Comparing methods with experiment: volume

TbPS4 (I41/acd)
- experiment: 22.71 Å³/atom (diffraction)
- calculated, r²SCAN: 23.01 Å³/atom
- calculated, HSE: 23.11 Å³/atom

YCoB5O10 (P21/c)
- experiment: 8.93 Å³/atom (diffraction)
- calculated, r2SCAN+U: 8.92 Å³/atom

Sr3Al2Sn2 (Immm)
- experiment: 31.21 Å³/atom (diffraction)
- calculated, GGA-PBEsol: 30.83 Å³/atom
- calculated, GGA-PBE: 32.15 Å³/atom
- calculated, PET-OMat-S (machine-learned potential): 32.13 Å³/atom
- calculated, r2SCAN+rVV10: 31.51 Å³/atom
- calculated, r²SCAN: 31.92 Å³/atom

CsAsSe2 (Pbca)
- experiment: 34.04 Å³/atom (diffraction)
- calculated, r2SCAN+rVV10: 33.94 Å³/atom

Cu2Sc2Ge4O13 (P21/m)
- experiment: 12.42 Å³/atom (diffraction)
- calculated, r²SCAN: 12.53 Å³/atom
- calculated, r2SCAN+U: 12.52 Å³/atom

KHo(SO4)2·H2O (P21/c)
- experiment: 12.44 Å³/atom (293 K, diffraction)
- calculated, r²SCAN: 12.31 Å³/atom

BaFCl (P4/nmm)
- experiment: 23.56 Å³/atom (diffraction)
- experiment: 23.25 Å³/atom (diffraction)
- calculated, GGA-PBEsol: 22.48 Å³/atom
- calculated, DFT-LDA: 21.74 Å³/atom
- calculated, GGA-PBE: 24.1 Å³/atom
- calculated, HSE: 23.59 Å³/atom
- calculated, r²SCAN: 23.33 Å³/atom

trigonal silver fulminate (AgCNO)
- experiment: 16.27 Å³/atom (diffraction)
- calculated, PBE0: 17.86 Å³/atom
- calculated, GGA-PBEsol: 16.7 Å³/atom
- calculated, the RPA on the volume (on r2SCAN's orbitals): 16.38 Å³/atom
- calculated, HSE: 17.98 Å³/atom
- calculated, r²SCAN: 16.54 Å³/atom

Bi12TiO20 (I23)
- experiment: 16.09 Å³/atom (293 K, diffraction)
- calculated, GGA-PBE: 16.82 Å³/atom
- calculated, HSE: 16.26 Å³/atom
- calculated, PBE0: 16.25 Å³/atom
- calculated, r²SCAN: 16.16 Å³/atom
- calculated, DFT-LDA: 15.21 Å³/atom

LaMgRh (Pnma)
- experiment: 22.64 Å³/atom (diffraction)
- calculated, r²SCAN: 22.58 Å³/atom

RbGaS2 (C2/c)
- experiment: 26.01 Å³/atom (293 K, diffraction)
- calculated, r²SCAN: 26.51 Å³/atom
- calculated, r2SCAN+rVV10: 25.92 Å³/atom

K2(H6TeO6)(NO3)2·2H2O (P21/c)
- experiment: 11.25 Å³/atom (diffraction)
- calculated, r²SCAN: 10.98 Å³/atom

Yb2MgS4 thiospinel
- experiment: 23.49 Å³/atom (diffraction)
- calculated, r2SCAN+rVV10: 23.55 Å³/atom
- calculated, r²SCAN: 23.83 Å³/atom

C8H7BF4O2Si (P-1)
- experiment: 11.61 Å³/atom (100 K, diffraction)
- calculated, r2SCAN+rVV10: 10.95 Å³/atom

HgPbP14 (Pnma)
- experiment: 21.27 Å³/atom (diffraction)
- calculated, r²SCAN: 22.54 Å³/atom

K2CeSi6O15 (C2/c)
- experiment: 14.03 Å³/atom (diffraction)
- calculated, r²SCAN: 14.08 Å³/atom